First-principles data

| compound | symmetry | case | theory | remark | result | observed |
|---|---|---|---|---|---|---|
| WMo3N4 | No. 187 | neutral native N interstitial (N_i), relative to the pure elements, supercell of 32 atoms | r2SCAN | - | defect formation enthalpy ΔH_f 2.88 eV | - |
| dhcp Al | P63/mmc | - | AM05 | doubtful | density of electronic states g(E) within roughly 0.4 eV on either side of the Fermi level 0.428 states/eV per atom | - |
| Al3BP4 | Cm | neutral Al vacancy (site 2 of 3), 32-atom cell, from the pure elements | PBE | doubtful: the cell, or its vacuum, may be too small for this result | defect formation enthalpy ΔH_f 3.03 eV | - |
| orthorhombic WTe2 | - | I substituting for Te (I_Te) (site 3 of 4), 1 out of 16 | r2SCAN+rVV10 | - | density of electronic states g(E) within roughly 0.4 eV on either side of the Fermi level 0.271 states/eV per atom | - |
| InAlB4N6 | Cm | - | MACE-MPA-0 (machine-learned potential) | - | atomic volume 8.1 A^3/atom | - |
| AuCu(11-20) surface | No. 187 | 5.7 Å thick film | r2SCAN | - | surface energy 1.14 J/m2 | - |
| SnO | - | In substituting for Sn in a sheet, 25% In | r2SCAN | doubtful | work function Φ 4.79 eV | - |
| Ag | Fm-3m | - | PBE | - | atomic volume 17.8 A^3/atom | volume 17.06 Å³/atom (diffraction) |
| InS | P63/mmc | - | PBE+D3(BJ) | - | atomic volume 26.1 A^3/atom | InS (Pnnm): volume 23.29 Å³/atom (diffraction) |
| Mn2SbPSe6 | No. 146 | - | rVV10 | - | density of electronic states g(E) within roughly 0.2 eV on either side of the Fermi level 0.368 states/eV per atom; spin polarization near E_F 84.76 %; largest on-site spin moment 3.758 μ_B | - |
| Al4P3Sb | No. 160 | Ge substituting for Al (Ge_Al) (site 4 of 4), 1 out of 16 | optB88-vdW | - | density of electronic states g(E) within roughly 0.4 eV on either side of the Fermi level 0.105 states/eV per atom | - |
| Sc2GeSiO7 | No. 8 | - | r2SCAN | doubtful | reciprocal of the direction-averaged inverse hole effective mass 3.123 m_e | - |
| InGa2Al3N6 | No. 8 | - | LDA | - | calculated largest eigenvalue gap in the neighborhood of the Fermi level 2.019 eV; calculated electronic gap between occupied and empty levels 2.019 eV | - |
| Au4N3Br2Cl | No. 5 | - | PBE | - | ΔE_f 0.85 eV atom⁻¹ | - |
| PtPdGeSi | P21/m | (001) surface, 6.1 Å film | PBEsol | - | mean nearest-neighbour distance 2.418 angstrom; extent of the slab's atomic coordinates along the surface normal 5.066 angstrom; shortest interatomic distance 2.368 angstrom | - |
| RbAuI3(100) surface | No. 12 | 11.7 Å thick film | r2SCAN | - | valence band maximum below the vacuum level 5.38 eV | - |
| LiBC5(010) surface | No. 38 | 11.5 Å thick film | r2SCAN | - | calculated energy gap 0.33 eV | - |
| Mg6SbAs3 | No. 8 | neutral vacancy on the Mg sublattice (V_Mg) (site 1 of 6), supercell of 30 atoms | r2SCAN | doubtful | net magnetic moment of the simulation cell (spin only) 0.331 μ_B; largest on-site spin moment 0.028 μ_B | - |
| Al3InN4 | No. 215 | - | PBEsol | - | cell parameter a 4.525 angstrom | - |
| Mo3ReS8 | No. 25 | neutral vacancy on the S sublattice (V_S) (site 2 of 4), supercell of 24 atoms | GFN1-xTB (tight binding) | doubtful: it relaxed to a cell whose proportions differ from the given one's by over 8% | density of electronic states g(E) within roughly 0.4 eV on either side of the Fermi level 0.207 states/eV per atom | - |
| NaH | I4/mmm | neutral Na vacancy, under +0.5% of biaxial strain in the (001) plane, 32-atom cell | PBE+D3 | - | net magnetic moment of the simulation cell (spin only) 0.992 μ_B; largest on-site spin moment 0.037 μ_B | - |
| Ba2ZrSnO6 | No. 225 | neutral vacancy on the O sublattice (V_O), relative to the pure elements, supercell of 40 atoms | r2SCAN | - | defect formation enthalpy ΔH_f 5.10 eV | - |
| WMoO6 | Pm | - | LAK | doubtful: it includes the strain energy of another functional's geometry | ΔE_f -2.25 eV atom⁻¹ | - |
| 1T-TaS2 | - | isolated sheet, N = 4 layers | LDA | - | density of electronic states g(E) within roughly 0.2 eV on either side of the Fermi level 0.466 states/eV per atom | - |
| TaNbC2(110) surface | No. 123 | 8.9 Å thick film | PET-MAD-S 1.6 (machine-learned potential) | - | surface energy 1.45 J/m2 | - |
| B2 CoFe(110) surface | - | 11.9 Å thick film | PW91 | - | magnetic moment 2.23 Bohr magnetons per atom | - |
| CoCuAl2(110) surface | No. 123 | 12.2 Å thick film | r2SCAN | - | magnetic moment 0.17 Bohr magnetons per atom | - |
| TaW2N3 | P-62m | (10-10) surface, 17.3 Å film | PBEsol | - | density of electronic states g(E) within roughly 0.2 eV on either side of the Fermi level 0.476 states/eV per atom | - |
| Zr3InN4 | No. 221 | - | PBE | - | polycrystalline shear wave velocity 3.628 km s⁻¹; Debye temperature from elastic constants 519.4 K | - |
| HfWO4(010) surface | No. 65 | 14.0 Å thick film | r2SCAN | doubtful: it includes the strain energy of another functional's geometry | surface energy 0.91 J/m2 | - |
| Cr2SbBr2I | No. 25 | isolated sheet, 1-layer-thick film | rev-vdW-DF2 | - | magnetic moment 1.12 Bohr magnetons per atom | - |
| fcc Ir | Fm-3m | - | PBE | - | density of electronic states g(E) within roughly 0.4 eV on either side of the Fermi level 0.900 states/eV per atom | - |